Calculated properties

compound & space group & system & observed & theory & result \\
\hline
KNa$_{3}$O$_{5}$W & C2/m, No. 12 & - & - & HSE06 hybrid DFT & calculated minimum direct band gap 5.39 eV \\
Bi$_{2}$SeTe$_{5}$Y$_{2}$ & R-3m, No. 166 & - & - & HSE06 hybrid DFT & calculated minimum direct band gap 1.30 eV \\
F$_{3}$PSr$_{3}$ & Pm-3m, No. 221 & - & - & HSE06 hybrid DFT & calculated minimum direct band gap 2.64 eV \\
ellisite (AsS$_{3}$Tl$_{3}$) & - & - & - & HSE06 hybrid DFT & calculated minimum direct band gap 1.67 eV \\
BiCsSr & P6$_{3}$/mmc, No. 194 & - & - & HSE06 hybrid DFT & calculated minimum direct band gap 0.76 eV \\
ClCrO & I4/m, No. 87 & - & ClCrO (Pmmn): band gap = 2.8 eV & r²SCAN+rVV10 & calculated minimum direct band gap 1.47 eV \\
Ba$_{2}$InO$_{6}$Os & Fm-3m, No. 225 & - & - & HSE06 hybrid DFT & calculated minimum direct band gap 2.63 eV \\
NaPS$_{2}$ & R-3m, No. 166 & - & - & HSE06 hybrid DFT & calculated minimum direct band gap 1.85 eV; density ρ 2.68 g/cc; formation energy with respect to competing phases 397 meV atom⁻¹ \\
InKO$_{2}$ & R-3m, No. 166 & - & - & HSE06 hybrid DFT & calculated minimum direct band gap 3.87 eV \\
Ba$_{2}$GaO$_{5}$Y & Imma, No. 74 & - & - & HSE06 hybrid DFT & calculated minimum direct band gap 4.42 eV \\
MnO$_{6}$Sb$_{2}$Sc & P-1, No. 2 & - & - & HSE06 hybrid DFT & calculated minimum direct band gap 2.79 eV \\
Rb2In4O7 & P-31m & - & - & HSE06 hybrid DFT & calculated minimum direct band gap 3.07 eV \\
Al$_{2}$I$_{7}$K & I4$_{1}$, No. 80 & non-spin-polarized & - & GGA-PBE & calculated minimum direct band gap 3.61 eV \\
Br$_{6}$CuNaPd & R3, No. 146 & - & - & r²SCAN+rVV10 & calculated minimum direct band gap 0.47 eV \\
FeO$_{6}$SbSr$_{2}$ & C2/m, No. 12 & - & - & HSE06 hybrid DFT & calculated minimum direct band gap 3.55 eV; density ρ 6.01 g/cc \\
TlCl & Cmcm & - & TlCl (CsCl structure, Pm-3m): smallest direct gap = 3.41 eV (4.2 K, X6+ to X6-) & HSE06 hybrid DFT & calculated minimum direct band gap 3.19 eV \\
Cr$_{6}$Cu$_{3}$Na$_{4}$S$_{12}$ & P1, No. 1 & - & - & r²SCAN+rVV10 & calculated minimum direct band gap 0.21 eV \\
KSiF$_{5}$·H$_{2}$O & Cm, No. 8 & - & - & HSE06 hybrid DFT & calculated minimum direct band gap 9.52 eV \\
CsAg2Br3 & Cmcm & - & - & HSE06 hybrid DFT & calculated minimum direct band gap 3.31 eV \\
I$_{6}$TeTl$_{2}$ & P2$_{1}$/c, No. 14 & - & optical gap = 1.47 eV (optical) & HSE06 hybrid DFT & calculated minimum direct band gap 2.16 eV \\
epsilon-Ag$_{2}$O$_{11}$V$_{4}$ & C2/m, No. 12 & - & - & HSE06 hybrid DFT & calculated minimum direct band gap 2.58 eV \\
As$_{4}$Se$_{5}$Te & Cm, No. 8 & - & As2Se2.5Te0.5 (alloy, amorphous): optical gap = 1.13 eV (298 K, photon energy where absorption coefficient is about 8 cm-1, optical transmission) & HSE06 hybrid DFT & calculated minimum direct band gap 1.95 eV; calculated band gap in the presence of spin-orbit coupling 1.63 eV \\
Bi$_{2}$O$_{3}$ & P4/nmm, No. 129 & - & Bi2O3 (β, tetragonal, P-421c): band gap = 2.58 eV & HSE06 hybrid DFT & calculated minimum direct band gap 1.56 eV \\
AuCl$_{6}$CuK$_{2}$ & P2$_{1}$/c, No. 14 & - & - & HSE06 hybrid DFT & calculated minimum direct band gap 0.61 eV \\